compound & symmetry & system & measured & method & result \\
\hline
3R-MoSe2 & R3m & -2% uniaxial strain along [0001] & MoSe2 (P63/mmc): hole mass = 0.6 m_e (monolayer, 80 K, micro-ARPES) & vdW-DF-cx & reciprocal of the direction-averaged inverse hole effective mass 0.904 m_0 \\
Cr2P2O7 & P21/c & - & Cr2P2O7 (C2/c): volume = 11.83 Å³/atom (140 K, diffraction) & PET-OMat-S (machine-learned potential) & volume per atom 12 Å3/atom \\
Cs4Sn2Cl4IBr3 & Amm2 & - & - & AM05+SOC & calculated band gap 1.3 eV \\
C$_3$H$_6$N$_8$ & P$\bar{1}$, #2 & - & - & DFT (LDA) & calculated band gap 3.9 eV \\